When Na2VS2F (space group C2/m) is calculated with GGA-PBEsol, the unit-cell parameter a is 5.900 angstrom, the lattice constant b is 3.395 angstrom, the lattice constant c is 9.319 angstrom, the crystal density is 3.203 g/cm3, the mean nearest-neighbor separation is 2.378 angstrom and the lattice parameter β (conventional cell) is 90.08 degrees. We ran HSE06+D3 on Hf2S2Se4Sn (space group P3m1) (at 2 GPa) and found that its unit-cell parameter a is 3.681 angstrom, its lattice constant c is 17.78 angstrom, its crystal density is 6.811 g/cm3, its mean nearest-neighbor separation is 2.602 angstrom, its minimum distance from Hf to its nearest neighbors is 2.531 angstrom and its longest Hf–neighbour distance in the first coordination sphere is 2.653 angstrom. We ran HSE on Ag3KS2Se2Zr (space group Cmm2) and found that its unit-cell parameter a is 8.691 angstrom, its lattice constant b is 9.396 angstrom, its lattice constant c is 6.373 angstrom, its crystal density is 4.314 g/cm3, its mean nearest-neighbor separation is 2.577 angstrom and its minimum distance from Se to its nearest neighbors is 2.538 angstrom. When AlCoNbNi (space group F-43m) is calculated with GGA-PBEsol, the unit-cell parameter a is 5.902 angstrom, the crystal density is 7.673 g/cm3, the mean nearest-neighbor separation is 2.556 angstrom, the minimum distance from Ni to its nearest neighbors is 2.556 angstrom and the longest Ni–neighbour distance in the first coordination sphere is 2.556 angstrom. When Nb6Ta (space group I4/mmm) (+2.4% biaxial strain in the (001) plane) is calculated with r²SCAN, the unit-cell parameter a is 3.382 angstrom, the lattice constant c is 22.47 angstrom, the crystal density is 9.540 g/cm3, the mean nearest-neighbor separation is 2.877 angstrom, the minimum distance from Ta to its nearest neighbors is 2.884 angstrom and the longest Ta–neighbour distance in the first coordination sphere is 2.884 angstrom. When C18H8N4O2 (space group C2/m) is calculated with HSE06+D3, the unit-cell parameter a is 10.42 angstrom, the lattice constant b is 15.92 angstrom, the lattice constant c is 3.824 angstrom, the crystal density is 1.644 g/cm3, the mean nearest-neighbor separation is 1.199 angstrom and the lattice parameter β (conventional cell) is 95.81 degrees. In experiments on C18H8N4O2 (C2/m), a = 10.591, b = 16.035, c = 3.802 Å (296 K, X-ray diffraction, on the paper's own axes). We ran r²SCAN+D3(BJ) on O6Se2Zr (space group P-3m1) (+1.5% biaxial strain in the (0001) plane) and found that its unit-cell parameter a is 5.644 angstrom, its lattice constant c is 5.163 angstrom, its crystal density is 4.025 g/cm3, its mean nearest-neighbor separation is 1.739 angstrom, its minimum distance from O to its nearest neighbors is 1.696 angstrom and its longest O–neighbour distance in the first coordination sphere is 1.696 angstrom. When unstrained O6Se2Zr (phase not stated) is measured, the density is 4.3 g/cm³. When Cu4HfZrSe6 (space group Pm) (-0.8% uniaxial strain along [010]) is calculated with r²SCAN+D3(BJ), the unit-cell parameter a is 6.982 angstrom, the lattice constant b is 3.726 angstrom, the lattice constant c is 9.969 angstrom, the crystal density is 6.500 g/cm3, the mean nearest-neighbor separation is 2.462 angstrom and the minimum distance from Se to its nearest neighbors is 2.439 angstrom. We ran r²SCAN+D3(BJ) on AgC8CuN6 (space group Cm) (remark: doubtful) and found that its unit-cell parameter a is 10.97 angstrom. We ran r²SCAN+D3(BJ) on C2I4O2Pt2 (space group C2/c) (at 1 GPa) and found that its unit-cell parameter a is 10.37 angstrom, its lattice constant b is 8.673 angstrom, its lattice constant c is 12.67 angstrom, its crystal density is 5.969 g/cm3, its mean nearest-neighbor separation is 1.877 angstrom and its minimum distance from I to its nearest neighbors is 2.623 angstrom. We ran GGA-PBEsol on Co2Fe5Ni (space group F222) and found that its unit-cell parameter a is 4.874 angstrom, its lattice constant b is 7.246 angstrom, its lattice constant c is 9.921 angstrom, its crystal density is 8.641 g/cm3 and its mean nearest-neighbor separation is 2.437 angstrom. When Ge2SbScTe5 (space group P3m1) (-1% biaxial strain in the (0001) plane) is calculated with r²SCAN+rVV10, the unit-cell parameter a is 4.162 angstrom, the lattice constant c is 17.22 angstrom, the crystal density is 6.105 g/cm3, the mean nearest-neighbor separation is 2.912 angstrom, the minimum distance from Sc to its nearest neighbors is 2.868 angstrom and the longest Sc–neighbour distance in the first coordination sphere is 3.018 angstrom. We ran r²SCAN on Ge2O8SiSn (space group Cmmm) (-0.8% uniaxial strain along [010]) and found that its unit-cell parameter a is 6.213 angstrom, its lattice constant b is 6.286 angstrom, its lattice constant c is 5.862 angstrom, its crystal density is 6.093 g/cm3, its mean nearest-neighbor separation is 1.853 angstrom and its minimum distance from Ge to its nearest neighbors is 1.897 angstrom. We ran r²SCAN on As3CuGe2 (space group Cc) (at 2 GPa) and found that its unit-cell parameter a is 6.787 angstrom, its lattice constant b is 11.79 angstrom, its lattice constant c is 6.803 angstrom, its crystal density is 5.603 g/cm3, its mean nearest-neighbor separation is 2.352 angstrom and its minimum distance from Cu to its nearest neighbors is 2.320 angstrom. We ran r²SCAN on Cd4Hf3O12Sn (space group P-1) (+1.5% uniaxial strain along [001]) and found that its unit-cell parameter a is 5.477 angstrom, its lattice constant b is 5.627 angstrom, its lattice constant c is 8.068 angstrom, its crystal density is 8.655 g/cm3, its mean nearest-neighbor separation is 2.114 angstrom and its minimum distance from O to its nearest neighbors is 2.058 angstrom. We ran HSE06+D3 on C7H4BrNS (space group P21) (at 4.5 GPa) and found that its unit-cell parameter a is 3.602 angstrom, its lattice constant b is 9.129 angstrom, its lattice constant c is 8.876 angstrom, its crystal density is 2.445 g/cm3, its mean nearest-neighbor separation is 1.251 angstrom and its minimum distance from Br to its nearest neighbors is 1.879 angstrom. We ran HSE on Cl6CsHgIn (space group P312) and found that its unit-cell parameter a is 6.834 angstrom, its lattice constant c is 7.769 angstrom, its crystal density is 3.493 g/cm3 and its mean nearest-neighbor separation is 2.661 angstrom. When Cl6CsNiRh (space group P-31m) is calculated with GGA-PBEsol, the unit-cell parameter a is 6.113 angstrom, the lattice constant c is 15.65 angstrom, the crystal density is 3.325 g/cm3, the mean nearest-neighbor separation is 2.439 angstrom, the minimum distance from Ni to its nearest neighbors is 2.332 angstrom and the longest Ni–neighbour distance in the first coordination sphere is 2.332 angstrom. We ran r²SCAN on AlGaIn5P7 (space group R3m) and found that its unit-cell parameter a is 4.084 angstrom, its lattice constant c is 70.21 angstrom, its crystal density is 4.361 g/cm3 and its mean nearest-neighbor separation is 2.468 angstrom. When K2Li2SeTe (space group P4mm) is calculated with HSE, the unit-cell parameter a is 4.661 angstrom, the lattice constant c is 7.508 angstrom, the crystal density is 3.040 g/cm3 and the mean nearest-neighbor separation is 2.945 angstrom. When NaGaCl3Br (space group Cm) (-1.2% uniaxial strain along [010]) is calculated with r²SCAN, the unit-cell parameter a is 9.825 angstrom, the lattice constant b is 9.987 angstrom, the lattice constant c is 7.245 angstrom, the crystal density is 2.607 g/cm3, the mean nearest-neighbor separation is 2.320 angstrom and the minimum distance from Br to its nearest neighbors is 2.329 angstrom. When B6Co13Fe8Zr2 (space group Fm-3m) is calculated with GGA-PBE, the unit-cell parameter a is 10.64 angstrom. We ran r²SCAN on Ag2HfSe3 (space group C2/m) (at 2 GPa) and found that its unit-cell parameter a is 19.82 angstrom, its lattice constant b is 3.886 angstrom, its lattice constant c is 7.080 angstrom, its crystal density is 7.694 g/cm3, its mean nearest-neighbor separation is 2.578 angstrom and its minimum distance from Hf to its nearest neighbors is 2.534 angstrom. When C7H7IN2S (space group P-1) (at 2 GPa) is calculated with HSE06+D3, the unit-cell parameter a is 5.086 angstrom, the lattice constant b is 8.422 angstrom, the lattice constant c is 9.543 angstrom, the crystal density is 2.304 g/cm3 and the mean nearest-neighbor separation is 1.199 angstrom. When AlPb2NbO6 (space group Amm2) is calculated with r²SCAN, the unit-cell parameter a is 7.817 angstrom, the lattice constant b is 5.604 angstrom, the lattice constant c is 5.619 angstrom, the crystal density is 8.505 g/cm3 and the mean nearest-neighbor separation is 2.036 angstrom. When Co3NiRu2 (space group Pm) (at 3 GPa) is calculated with r²SCAN, the unit-cell parameter a is 6.033 angstrom, the lattice constant b is 2.587 angstrom, the lattice constant c is 9.277 angstrom, the crystal density is 10.38 g/cm3, the mean nearest-neighbor separation is 2.471 angstrom and the minimum distance from Ni to its nearest neighbors is 2.451 angstrom. When LuNb2Al4 (space group I4/mmm) (+2% biaxial strain in the (001) plane) is calculated with r²SCAN, the unit-cell parameter a is 6.963 angstrom, the lattice constant c is 5.380 angstrom, the crystal density is 5.968 g/cm3, the mean nearest-neighbor separation is 2.744 angstrom, the minimum distance from Lu to its nearest neighbors is 3.012 angstrom and the longest Lu–neighbour distance in the first coordination sphere is 3.732 angstrom. When Ni4P2O9 (space group Pnma) is calculated with r²SCAN, the unit-cell parameter a is 8.370 angstrom, the lattice constant b is 6.272 angstrom, the lattice constant c is 13.12 angstrom, the crystal density is 4.250 g/cm3 and the mean nearest-neighbor separation is 1.666 angstrom. We ran r²SCAN on SSbSc4Te3 (space group Cm) and found that its unit-cell parameter a is 13.50 angstrom, its lattice constant b is 4.004 angstrom, its lattice constant c is 9.940 angstrom, its crystal density is 5.058 g/cm3, its mean nearest-neighbor separation is 2.786 angstrom and its lattice parameter β (conventional cell) is 118.9 degrees. When Br6GeSbTl (space group P312) is calculated with HSE, the unit-cell parameter a is 7.230 angstrom, the lattice constant c is 7.421 angstrom, the crystal density is 4.340 g/cm3 and the mean nearest-neighbor separation is 2.874 angstrom. When CdF6Mo (space group R-3) (-1.6% biaxial strain in the (0001) plane) is calculated with r²SCAN, the unit-cell parameter a is 5.136 angstrom, the lattice constant c is 15.18 angstrom, the crystal density is 4.632 g/cm3, the mean nearest-neighbor separation is 1.993 angstrom, the minimum distance from Mo to its nearest neighbors is 1.960 angstrom and the longest Mo–neighbour distance in the first coordination sphere is 1.960 angstrom. When PtSe10Sn2Zr2 (space group P3m1) is calculated with r²SCAN+rVV10, the unit-cell parameter a is 3.789 angstrom, the lattice constant c is 30.25 angstrom, the crystal density is 6.201 g/cm3 and the mean nearest-neighbor separation is 2.665 angstrom.